Calculated properties

Within LDA+SOC, Sn2CGe (P63mc) is found to have a mean density of states in a window of roughly ±0.2 eV centred on EF of 0.216 states/eV per atom.
Ta2O5 (Pmmn) (at 20 GPa) was studied in PBE0, where its calculated minimum direct energy gap equals 5.024 eV. In experiments on Ta2O5 (Amm2) at ambient pressure, the band gap is 4.0 eV (powder, diffuse reflectance).
Within r2SCAN+rVV10, NiRh3Al8 (Pm-3m) is found to have a mean density of states in a window of roughly ±0.4 eV centred on EF of 0.431 states/eV per atom.
Within DFT-r2SCAN, HfTiN2O (I4mm) (remark: doubtful) is found to have a mh* (harmonic average over directions) of 0.554 m_e.
Na2GeBr2Cl2 (Cmmm) (uniaxially strained by +1% along [010]) was studied in PBE0, where its calculated minimum direct energy gap equals 4.566 eV.
LaNiP (I41md) was studied in DFT-PBEsol, where its C33 equals 198.0 GPa, its C44 equals 50.54 GPa, its Poisson's ratio (Voigt–Reuss–Hill average) equals 0.302, its longitudinal sound velocity vl (polycrystalline) equals 5.276 km s⁻¹, its speed of sound (shear waves, polycrystal) equals 2.811 km s⁻¹ and its ΘD (elastic) equals 353.9 K.
Sr2YSbO6 (C2/m) was studied in evGW0@r2SCAN, where its calculated energy band gap equals 6.41 eV.
chromium silicon telluride (R-3) was studied in r2SCAN+rVV10, where its net magnetic moment μ equals 0.60 μ_B/atom. As measured, it has a saturation moment per atom of 0.56 μB (single crystal, 2 K, vibrating sample magnetometry).
KLaSe2 (potassium lanthanum selenide) (R-3m) was studied in WC, where its atomic volume equals 31.6 Å3/atom.
Within DFT-r2SCAN, Cs2Rb2I3Br (Cm) is found to have a calculated energy band gap of 4.15 eV.
Within SevenNet-0+D3(BJ) (machine-learned potential), Zn2HfSnO6 (zinc hafnium tin oxide) (R3) is found to have an enthalpy of formation of -2.14 eV atom⁻¹.
AcLaTl2S4 (P2/m) was studied in HSE12s, where its bulk elastic modulus equals 41 GPa.
Within WC, Ba2AgP (R3m) is found to have a me* of 0.33 m_e.
Within r2SCAN+D3(BJ), 3R-tantalum diselenide (at p = 4 GPa) is found to have an atomic volume of 20.5 Å3/atom. Experimentally, TaSe2 (P63/mmc) at ambient pressure has a volume of 21.75 Å³/atom (diffraction).
Within DFT-HSE06, SnSiC (P-3m1) (uniaxially strained by -1.5% along [1-100]) is found to have an atomic volume of 17.5 Å3/atom.
Within DFT-HSE06, Au2AgCuIn2 intermetallic (P-4m2) (remark: without LO-TO splitting) is found to have a highest phonon wavenumber at q = 0 (without LO–TO splitting) of 154 1/cm.